DFT results

crystal, symmetry, system, theory, remark, result, experiment
CaAl₄O₇ (calcium aluminum oxide), "C2/c, monoclinic", -, r2SCAN+D4, -, theoretical energy band gap 4.82 eV, -
CdI2-type FeBr₂, -, -, LDA (VWN), -, electronic density of states near the Fermi level (within about 0.2 eV) 1.016 states/eV per atom; average electron speed at the Fermi level 1.095 10⁵ m/s; spin polarization P close to the Fermi level -100 %; maximum spin magnetic moment on a single atom 3.451 μB, "ordered moment 4.4 μB (CdI2 type, for Fe, extrapolated to 0 K)"
TiSnS₂Se₂, "Pm, monoclinic", -, optB88-vdW, -, DOS(EF) 0.213 states/eV per atom, -
SrFe₂O₃ (strontium iron oxide), "Cmmm, orthorhombic", "(100) facet, 5.8 Å film", DFT-PBEsol, -, average nearest-neighbour interatomic distance 1.997 angstrom; slab thickness d between the centres of the outermost atoms 4.000 angstrom; smallest interatomic separation 1.857 angstrom, -
Hf₂TiC₃ (hafnium titanium carbide), "P3̄m1, trigonal", "neutral C self-interstitial (Cᵢ), 24-atom cell, from the pure elements", PET-MAD-S 1.6 (machine-learned potential), -, ΔEf 2.73 eV, -
InGaO₃ (indium gallium oxide), "Cm, monoclinic", "neutral Ga vacancy (V_{Ga}) (4-fold site), 30-atom cell", r2SCAN+rVV10, -, net spin magnetization integrated over the cell 3 μB; maximum spin magnetic moment on a single atom 0.679 μB, -
Ta₃Ge₂Si₄(001) surface, "C222, orthorhombic", 19.9 Å film, DFT-PBEsol, -, electronic density of states near the Fermi level (within about 0.2 eV) 0.531 states/eV per atom, -
LiInSnO₄ (lithium indium tin oxide), "Pmc2₁, orthorhombic", "neutral In vacancy (V_{In}), 28-atom cell", PBE0, doubtful, theoretical largest energy gap near the Fermi level 1.100 eV, -
Ru₂O₃ (ruthenium oxide), "C2/c, monoclinic", -, revPBE, doubtful: it includes the strain energy of another functional's geometry, heat of formation -0.59 eV per atom, -
PbHgSe₂ (lead mercury selenide), "R3m, rhombohedral", -, DFT (LDA), -, bulk modulus 28 GPa, -
Si₂CGe, "R3m, rhombohedral", under +0.5% of biaxial strain in the (0001) plane (on the ordered crystal's own axes), DFT-PBE, -, a 3.476 angstrom; length of lattice vector c 17.90 angstrom, -
α-PtO₂, "P6₃mc, hexagonal", "ultrathin sheet, 3 layers", PBE+D3(BJ), doubtful, conduction band minimum below the vacuum level 5.47 eV, -
Ta₂CSe(010) surface, "Imm2, orthorhombic", 8.1 Å film, DFT-PBEsol, -, E_vac − EF 4.58 eV, -
Rh-Al compound RhAl₃, "P4/mmm, tetragonal", "(110) facet, 10.1 Å film", DFT-PBE, -, E_vac − EF 4.49 eV, -
NbNiSi, F-43m, "(110) surface, 8.0 Å film", DFT-PBE, -, E_vac − EF 4.63 eV, -
Pd-Au compound PdAu, "P6̄m2, hexagonal", -, optB88-vdW, doubtful: it includes the strain energy of another functional's geometry, heat of formation -0.03 eV per atom, -
BiRuO₃ (bismuth ruthenium oxide), "R3c, rhombohedral", "Sn-on-Bi substitution (Sn_{Bi}), 1 in 6", DFT-PBEsol, -, a 5.724 angstrom; length of lattice vector c 12.30 angstrom; average bond length at the dopant site (6 nearest neighbors) 2.289 angstrom; volumetric strain based on volume per atom -1.300 %, -
Pb4S3Se, R-3m, "(11-20) surface, 6.3 Å film", PET-MAD-S 1.6 (machine-learned potential), -, E_surf 0.62 J/m2, -
P, -, "Si substituting for P in a sheet, 1 in 32", DFT-PBEsol, -, VBM depth below vacuum 5.61 eV, -
NaLi₂Sc₃N₃Cl₃(010) surface, "Cm, monoclinic", 15.0 Å film, DFT-PBE, doubtful: it includes the strain energy of another functional's geometry, E_surf 1.02 J/m2, -
MgTaVO6, Amm2, -, DFT (r2SCAN), -, "shear modulus (VRH average) 21.44 GPa; polycrystalline Young's modulus (Hill) 57.96 GPa; largest normal-mode wavenumber at the simulation cell's Brillouin-zone center 991.8 cm^-1; E_mix (ref. MgV₂O₆ and MgTa₂O₆, both Amm2) 10.16 meV per atom; ν_VRH 0.352; aggregate compressional wave velocity VP 4.743 km/s", -
hcp Co, -, under -3% of biaxial strain in the (0001) plane, DFT-PBE, -, a 2.413 angstrom; length of lattice vector c 4.106 angstrom, "unstrained Co (hexagonal, P63/mmc): a = 2.507, c = 4.069 Å"
Co-Ga-Al compound Co₂GaAl₂, "P3m1, trigonal", "(112̄0) facet, 6.0 Å film", DFT-PBE, doubtful: it includes the strain energy of another functional's geometry, E_surf 1.77 J/m2, -
beta-Ga₂O₃(001) surface, -, 11.4 Å film, DFT-PBE, -, theoretical direct band gap 1.051 eV, "bulk Ga2O3 (β, C2/m): smallest direct gap 4.9 eV (ARPES)"
HfTiSi₄ (hafnium titanium silicide), "Amm2, orthorhombic", -, DFT (r2SCAN), doubtful: it includes the strain energy of another functional's geometry, heat of formation -0.54 eV per atom, -
fluorite-type CoSi₂, "Fm3̄m, cubic", "In-on-Si substitution (In_{Si}), 1 in 16", optB88-vdW, doubtful: it includes the strain energy of another functional's geometry, energy of substitution 1.84 eV, -
B1 InN(110) surface, -, 8.2 Å film, DFT-PBEsol, -, electronic density of states near the Fermi level (within about 0.2 eV) 0.245 states/eV per atom, -
testibiopalladite (PdSbTe), -, -, DFT-PBEsol, -, electronic density of states near the Fermi level (within about 0.4 eV) 0.440 states/eV per atom, -
rutile TiO₂(110) surface, "P4₂/mnm, tetragonal", 9.7 Å film, PBEsol+U, -, theoretical energy band gap 1.66 eV, "bulk TiO2 (rutile, P42/mnm): band gap 3.03 eV"
WS₂ (tungsten sulfide), "P6₃/mmc, hexagonal", "ultrathin sheet, 2 layers", DFT (LDA), -, VBM depth below vacuum 5.45 eV, "WS2 (R3m): ionisation energy 5.74 eV (film, 1 layer)"
Ru-Rh compound RuRh, "R3̄m, rhombohedral", "(112̄0) facet, 5.3 Å film", DFT-PBEsol, -, E_vac − EF 4.79 eV, -
V2CN, P4/mmm, "(110) surface, 8.3 Å film", DFT-PBEsol, -, electronic density of states near the Fermi level (within about 0.2 eV) 0.804 states/eV per atom, -